We ran PET-OMat-S (machine-learned potential) on CoIn₂Ni (#123) and found that its volume is 15 Å³ per atom. Measurements on InSb (F-43m) at ambient pressure find a volume of 33.85 Å³/atom (diffraction). When InSb (P = 2 GPa) is calculated with PET-OMAD-S+D3(BJ) (machine-learned potential), the volume is 32 Å³ per atom. When GeIrMoSi (#99) is calculated with SG4, the volume is 14 Å³ per atom. When BiMnO₆Sb (#149) is calculated with HISS, the volume is 13 Å³ per atom. We ran PBEsol on BiInS₂ (#12) (P = 8 GPa) and found that its volume is 22 Å³ per atom. When ordered Cd₀.₂₅Zn₀.₇₅S₀.₂₅Te₀.₇₅ (#38) is calculated with Stillinger-Weber (force field), the volume is 27 Å³ per atom. We ran LDA+U on O₄SnSr₂ (#64) and found that its volume is 14 Å³ per atom. When unstrained NTa (P-6m2) is measured, the volume is 10.78 Å³/atom (diffraction). We ran HSE06 on θ-NTa ((101̄0) biaxial strain, ε = -1.5%) and found that its volume is 10 Å³ per atom.